Simulation summary

- K2SiO3 (potassium metasilicate) (Cmcm, orthorhombic), spin-paired calculation: r²SCAN energy of formation -2.5 eV per atom [measured: K2SiO3 (phase not stated): formation enthalpy -357.1 kcal/mol (single crystal, 298 K)]
- MoGaB (Cmcm): r²SCAN volume 12 Å³ per atom
- SrSiO3 (strontium metasilicate) (P212121, orthorhombic): r²SCAN+rVV10 energy of formation -3.3 eV per atom [measured: SrSiO3 (C2/c): formation enthalpy -1633.9 kJ/mol (298 K)]
- GeMnRh (Pnma, orthorhombic): r²SCAN volume 15 Å³ per atom [measured: GeMnRh (Ima2): volume 14.71 Å³/atom (diffraction)]
- Al3RhS6 (R3, rhombohedral): HSE06 calculated least direct gap 2.67 eV, calculated band gap with spin-orbit coupling 2.50 eV
- Li2Se3Sn (Cmc21, orthorhombic): HSE06 calculated band gap 2.5 eV
- AgCu2AsSe4 (I-42m): r²SCAN+rVV10, with faces that a learned potential relaxed and DFT didn't formation energy of a 5 nm particle, from slabs that a learned potential relaxed and DFT didn't -0.068 eV per atom
- HgMgN4Si2 (I-4, tetragonal): r²SCAN volume 11 Å³ per atom
- AgBeCuSiTe4 (I-4, tetragonal): HSE06 calculated band gap 1.8 eV
- (100) As4Cu8Li2Mg2S13 surface (I222, orthorhombic): r²SCAN surface energy 0.4 J/m²
- B10InNb2S2Ti4 (P-6m2, hexagonal): r²SCAN bulk modulus 155 GPa
- CdPb2S3 (C2/m, monoclinic): DD-r²SCANH with spin-orbit coupling calculated band gap 1.4 eV
- Ag2Ca3Ga9 (Immm, orthorhombic), H at an interstitial site (H_i): OFR2 (remark: in a cell of 28 atoms) binding energy of one added H atom -0.43 eV, volume that one added H atom takes up 4.4 Å³
- Cs2S3Sr2 (R-3m, rhombohedral): optB86b-vdW density 3.77 g/cm³
- rutile TiO2 (P42/mnm): HSE06 volume 10 Å³ per atom [measured: volume 10.41 Å³/atom (diffraction)]
- LiY9W4O24 (P-1): r²SCAN volume 13 Å³ per atom